Compound, Space group, System, Functional, Remark, Result, lab value
tetragonal NbAgIn₂, P4/mmm, "substitutional Mg on the Ag site, 1 in every 8 substituted", GGA-PBEsol, -, DOS near EF (about ±0.4 eV) 0.459 states/eV per atom, -
triclinic Sn₃PO₄F₃, P1, "substitutional N on the O site (1-fold site), 1 in every 12 substituted", HSE12, -, calculated maximum bandgap in the neighbourhood of the Fermi energy 2.614 eV; calculated electronic gap between occupied and empty levels 2.075 eV; net spin magnetic moment per cell 1 μB; max. atomic spin moment ms 0.171 μB, "undoped Sn3PO4F3 (R3): band gap 4.31 eV (powder, 295 K, diffuse reflectance)"
hexagonal yttrium oxide, P-3m1, "substitutional Er on the Y site, 1 in every 12 substituted", GGA-PBEsol, doubtful, ΔE_sub 0.66 eV, -
(101)-oriented tetragonal V₈Mo surface, I4/mmm, 11.3-Å-thick slab, HSE06 hybrid DFT, -, DOS near EF (about ±0.2 eV) 0.874 states/eV per atom, -
tetragonal MgGa₂Al₂, I4/mmm, "neutral Mg monovacancy, supercell size: 45 atoms", v2-sregTM, -, DOS near EF (about ±0.4 eV) 0.290 states/eV per atom, -
ScZnRhO4, Imma, "neutral Zn vacancy, 28-atom cell", r2SCAN meta-GGA, -, net spin magnetic moment per cell 1.96 μB; max. atomic spin moment ms 0.322 μB, -
trigonal platinum ditelluride, P-3m1, "substitutional Ga on the Pt site, 1 in every 9 substituted", PET-MAD-S 1.6 (machine-learned potential), -, ΔE_sub 0.76 eV, -
(100)-oriented monoclinic PtPd₅ surface, C2/m, 4.5-Å-thick slab, r2SCAN meta-GGA, -, DOS near EF (about ±0.2 eV) 2.055 states/eV per atom, -
orthorhombic vanadium(III) oxychloride, Pmmn, "2D slab, 1-layer slab", LDA+U, -, ionisation energy 6.94 eV, -
tetragonal CuAuSn, I4/mmm, "substitutional Pd on the Cu site, 1 in every 10 substituted", r²SCAN+SOC, -, DOS near EF (about ±0.4 eV) 0.303 states/eV per atom, -
V2Al3, P4/m, "(100) surface, 9.0 Å film", HISS, -, calculated energy gap 0.00 eV, -
(110)-oriented orthorhombic TaSi₂C₃ surface, Cmc2₁, 14.8-Å-thick slab, r2SCAN meta-GGA, -, nearest-neighbor distance averaged over all atoms 1.884 angstrom; film thickness (nucleus to nucleus) 13.24 angstrom; shortest interatomic distance 1.792 angstrom, -
monoclinic Ca₆SeTe₄S, C2/m, -, GGA-PBEsol, -, "modulus of rigidity (Hill average) 28.55 GPa; modulus of elasticity (Hill average) 70.57 GPa; energy of mixing ΔE_mix (reference states: Ca₆SeTe₅ and Ca₆SeS₅, both in space group C2/m) 25.41 meV per atom; Poisson's ratio (Hill) 0.236; longitudinal wave velocity of the polycrystalline aggregate 4.461 km s⁻¹; S-wave velocity of the polycrystalline material 2.623 km s⁻¹", -
tetragonal Hf₅BN₄, I4/m, "substitutional O on the N site, 1 in every 12 substituted", r2SCAN meta-GGA, -, DOS near EF (about ±0.4 eV) 0.242 states/eV per atom, -
orthorhombic BaIr₂Sn₂, Fddd, -, r²SCAN+D3(BJ), -, volume 25.0 Å³ per atom, -
(110)-oriented tetragonal BaSc₄Al₅ surface, P4/mmm, 9.8-Å-thick slab, GGA-PBEsol, -, DOS near EF (about ±0.2 eV) 0.699 states/eV per atom, -
cubic MgTm, Pm-3m, -, r²SCAN-L, -, volume 28.0 Å³ per atom, volume 25.47 Å³/atom (diffraction)
rhombohedral La₆UO₁₂, R-3, "neutral H interstitial defect, pure-element reservoirs, 38-atom supercell", GAM, doubtful: it includes the strain energy of another functional's geometry, ΔEf -0.07 eV, -
hexagonal Mg₄IrRhSn₂, P-6m2, -, PBEsol+DMFT, -, largest screened d-shell local moment in the paramagnetic phase 0.021 μB; largest unscreened (instantaneous) d-shell local moment 1.008 μB, -
Cd5S3Te2, R3m, -, GGA-PBEsol, -, calculated energy gap 0.00 eV, "CdS0.6Te0.4 (alloy): optical gap 1.54 eV (film, direct allowed transition, Tauc plot)"
(100)-oriented tetragonal PrRuGe surface, P4/nmm, 4.2-Å-thick slab, PBEsol+SOC, -, DOS near EF (about ±0.2 eV) 2.727 states/eV per atom; max. atomic spin moment ms 1.810 μB; maximum on-site orbital magnetic moment (absolute value) 1.426 μB, -
ZnTa2O6, P42/mnm, "Na substituting for Ta, 1 in 8", BLYP, -, net spin magnetic moment per cell 3.917 μB; max. atomic spin moment ms 0.924 μB, -
rhombohedral SnGe₂Si₃N₈, R3m, "neutral N monovacancy (next to 3 Si and 1 Sn), pure-element reservoirs, 28-atom supercell", GGA-PBEsol, -, ΔEf 2.94 eV, -
(010)-oriented monoclinic Mn₂Fe₃Pd surface, C2/m, 7.0-Å-thick slab, r2SCAN meta-GGA, -, total magnetic moment per atom 2.74 Bohr magnetons per atom, -